{"compound": "P2O", "space_group": "Pnma, #62", "method": "HISS", "computed band gap [eV]": 0.00}
{"compound": "Hg7S5Se2", "space_group": "R3m", "method": "PET-OMAD-S (machine-learned potential)", "bulk modulus [GPa]": 55}
{"compound": "GeSe2", "space_group": "I4/mcm", "method": "rMS-RPBEl", "volume [Å³/atom]": 22.5}
{"compound": "LaScPt2Zn", "space_group": "I-4m2, #119", "system": "-3% biaxial strain in the (001) plane", "method": "PBEsol", "remark": "without LO-TO splitting", "top optical phonon [cm-1]": 260}
{"compound": "ZnCd3SSe2Te", "space_group": "Cm, #8", "system": "+2% uniaxial strain along [010]", "method": "HSE06", "computed band gap [eV]": 1.45}
{"compound": "GaAsSiSe", "space_group": "P3m1, #156", "method": "rev-vdW-DF2", "volume [Å³/atom]": 24.0}
{"compound": "BaLa2ZrO6", "space_group": "R3, #146", "method": "PBEsol", "volume [Å³/atom]": 16.6}
{"compound": "CdZn4Se4Te", "space_group": "Imm2, #44", "method": "PBEsol", "elastic Debye temperature [K]": 238.2}
{"compound": "L10 iron platinum", "space_group": "P4/mmm, #123", "system": "at 12 GPa", "method": "r2SCAN", "density of states within about 0.2 eV of the Fermi level [states/eV per atom]": 0.569, "mean Fermi velocity [10⁵ m/s]": 5.731, "spin polarisation near the Fermi level [%]": -52.52, "largest spin moment on one atom [μB]": 3.224, "experiment": "FePt (P4/mmm): ordered moment = 2.8 μB (for Fe, by neutron diffraction, on a bulk sample)"}
{"compound": "Mg5S4Te", "space_group": "I-4, #82", "method": "AM05", "energy of formation [eV/atom]": -1.20}
{"compound": "Sn5PbS2Se4", "space_group": "C2/m, #12", "method": "SOGGA", "remark": "doubtful: the cell and its end members may not have kept one structure", "energy of mixing from Pb3SSe2 and Sn3SSe2 in the Immm structure [meV/atom]": 0.412}
{"compound": "LuMo2Si2", "space_group": "I4/mmm, #139", "method": "BLYP", "density of states within about 0.2 eV of the Fermi level [states/eV per atom]": 0.834}
{"compound": "CaB2C2", "space_group": "I4/mcm, #140", "method": "PBEsol", "volume [Å³/atom]": 10.3}
{"compound": "BaNi3Zn2", "space_group": "P6/mmm, #191", "method": "MACE-MPA-0 (machine-learned potential)", "elastic constant C44 [GPa]": 32.43, "Poisson's ratio (Hill average)": 0.308, "longitudinal speed of sound in a polycrystal [km/s]": 3.922, "transverse speed of sound in a polycrystal [km/s]": 2.066, "elastic Debye temperature [K]": 267.9}
{"compound": "magnesium nitride", "space_group": "R-3c, #167", "system": "at 4 GPa", "method": "r2SCAN", "lattice constant a [Å]": 5.331, "lattice constant c [Å]": 14.07, "density [g/cm³]": 2.904, "mean distance to the nearest neighbour [Å]": 2.065, "shortest distance from N to its first shell of neighbours [Å]": 2.065, "longest distance from N to its first shell of neighbours [Å]": 2.176, "experiment": "Mg3N2 (Ia-3) at ambient pressure: density = 2.712 g/cm³ (298 K)"}
{"compound": "In5GaP4Sb2", "space_group": "P3m1", "method": "LDA", "remark": "doubtful: it includes the strain energy of another functional's geometry", "energy of formation [eV/atom]": -0.11}
{"compound": "V5Ga", "space_group": "Cmmm", "system": "on the lattice of V5Si", "method": "SOGGA", "density of states within about 0.2 eV of the Fermi level [states/eV per atom]": 1.011}
{"compound": "Hf4RhPd", "space_group": "P4/mmm", "method": "PBEsol", "remark": "without LO-TO splitting", "top optical phonon [cm-1]": 176}
{"compound": "NaLaGeO4", "space_group": "P4/nmm, #129", "method": "r2SCAN", "computed smallest direct gap [eV]": 2.898}
{"compound": "PbBrI", "space_group": "P21/m, #11", "system": "+2% biaxial strain in the (100) plane", "method": "rVV10", "energy relative to the unstrained cell [meV/atom]": 2.377, "mean in-plane stress, positive in tension [GPa]": 0.472}
{"compound": "Cd5SSe3Te", "space_group": "R3m, #160", "system": "-2.4% uniaxial strain along [11-20]", "method": "PBE0+SOC", "volume [Å³/atom]": 29.1}
{"compound": "sodium zinc arsenate", "space_group": "I-4, #82", "method": "PBEsol", "static permittivity": 7.0}
{"compound": "AgZnSbO4", "space_group": "I-4, #82", "method": "r2SCAN", "energy of formation [eV/atom]": -1.10}
{"compound": "ZrIn2Al", "space_group": "I-4m2, #119", "method": "HSE06", "bulk modulus [GPa]": 93}